First-principles data

LDA+U predicts that a free-standing 2D crystal of ZnH2O2 has a calculated bandgap of 2.71 eV. GGA-PBEsol gives Sr2NbTiO6 (P4/mmm) (-2% uniaxial strain along [001]) a V/N of 12.4 Å³ per atom. DFT-LDA predicts that InAlPAs (P3m1, #156) has a ΔE_f of -0.37 eV atom⁻¹. GGA-PBE gives Nb2O5 (Cmmm, #65) (under uniaxial strain of +1.6% in the [100] direction) (remark: doubtful: it includes the strain energy of another functional's geometry) a strain energy of 0.609 meV/atom. GGA-PBE predicts that MnCo2NiC2 (C222) has a net magnetic moment μ of 0.28 μB per atom. MACE-MPA-0 (machine-learned potential) gives In4ISe2S (Cm, #8) a ΔE_f of -0.39 eV atom⁻¹. GGA-PBEsol predicts that LaSc2N3 (P-3m1, #164) (in the unit cell of YSc2N3) has a C44 of 158.1 GPa. HSE06@PBE predicts that MgZnO2 (P-6m2, #187) (under uniaxial strain of +0.8% in the [0001] direction) has a calculated direct band gap of 3.824 eV. In the lab, MgZnO2 (alloy, P63mc) shows a band gap of 4.5 eV (film). WC predicts that Li13Sn5 (P-3m1) (at 6 GPa) has a density of states within about 0.4 eV of the Fermi energy of 0.171 states/eV per atom. WC predicts that Pd2Ni2GeSi3 (Pm, #6) (+1.5% isotropic strain within the (001) plane) has a density of states within about 0.2 eV of the Fermi energy of 0.293 states/eV per atom, a strain energy of 3.737 meV/atom and a mean in-plane stress (negative in compression) of 2.865 GPa. GGA-PBE gives HfSiO4 (Ima2, #46) (at 3 GPa) a V/N of 19.2 Å³ per atom. In the lab, HfSiO4 (I41/amd) at ambient pressure shows a volume of 10.73 Å³/atom (diffraction). GGA-PBE predicts that SiGe (R3m, #160) (+0.8% isotropic strain within the (0001) plane) has a V/N of 22.4 Å³ per atom. GGA-PBEsol predicts that BaGa2ZrO6 (P4/mmm, #123) has a hole effective mass (harmonic mean over directions) of 1.122 mₑ. GW (G₀W₀@PBE) gives Ba2YNbO6 (Fm-3m) a calculated direct band gap of 4.507 eV. As measured, it has a band gap of 3.8 eV (powder, diffuse reflectance). PET-OMAD-S (machine-learned potential) predicts that Y3TlZnP4 (P-43m, #215) (+0.8% isotropic strain within the (001) plane) has a strain energy of 0.735 meV/atom and a mean in-plane stress (negative in compression) of 0.510 GPa. HSEsol gives a free-standing 2D crystal of NiSnO2Cl2 (uniaxial Δa/a_0 = -0.75%, with a the shortest lattice vector) a maximum local spin moment of 1.658 μB. r2SCANh gives WMoSe4 (P-6m2, #187) (-1.2% isotropic strain within the (0001) plane) a calculated direct band gap of 2.082 eV. When unstrained WMoSe4 (alloy, P63/mmc) is measured, the smallest direct gap is 1.6 eV (80 K, reflectance). PET-OMAD-S (machine-learned potential) gives InAl3PAs3 (Pm, #6) a ΔE_f of -0.38 eV atom⁻¹. PBE+D3(BJ) gives AgInCl4 (C2/m, #12) (+0.75% isotropic strain within the (100) plane) a total (electronic + ionic) dielectric constant of 7.3. PET-OMat-S (machine-learned potential) predicts that CsCdF2I (Pmmm, #47) (+0.5% isotropic strain within the (001) plane) has a V/N of 28.0 Å³ per atom. GGA-PBE predicts that In3Sb (Pmm2) (-3.6% biaxial strain in the (100) plane) has a V/N of 27.0 Å³ per atom. HSE06 hybrid DFT gives VPt2Te6 (C2/m, #12) a net magnetic moment μ of 0.22 μB per atom. GGA-PBEsol gives CaPb3 (Pm-3m, #221) (remark: doubtful: the k-mesh, or the interpolation on it, may be too coarse) a density of states within about 0.2 eV of the Fermi energy of 0.474 states/eV per atom and a Fermi-surface average of v_F of 4.936 10⁵ m/s. GGA-PBEsol predicts that CdPb4Se5 (I-4m2) has a V/N of 36.5 Å³ per atom. HSE06@PBE gives Na3As (Fm-3m, #225) (under uniaxial strain of -0.5% in the [110] direction) a calculated direct band gap of 0.854 eV. WC gives Ni9Al2Ge (P-3m1, #164) a maximum local spin moment of 0.000 μB. GFN1-xTB (tight binding) predicts that rutile (TiO2) has a V/N of 9.3 Å³ per atom. In experiments on TiO2 (P42/mnm), the volume is 10.39 Å³/atom (diffraction). GGA-PBE gives a free-standing 2D crystal of TaS2 (in-plane ε_xx = ε_yy = +1.2%) a calculated bandgap of 0.00 eV. WC predicts that WC-type NbN (in the unit cell of WN) has an electronic density of states at the Fermi level N(E_F) of 0.097 states/eV per atom. Tersoff (force field) predicts that Ge5Si7 (P3m1, #156) has a V/N of 21.1 Å³ per atom. PET-MAD-S 1.6 (machine-learned potential) gives NbTi3Si4 (Pm, #6) a modulus of rigidity (Hill average) of 101.7 GPa, an E_VRH of 248.7 GPa, a ν_VRH of 0.223, a polycrystalline longitudinal sound velocity of 7.657 km s⁻¹, a polycrystalline shear wave velocity of 4.574 km s⁻¹ and a Debye temperature from elastic constants of 612.5 K. rev-vdW-DF2 predicts that WReSe3Te (P3m1, #156) has a ΔE_f of -0.17 eV atom⁻¹.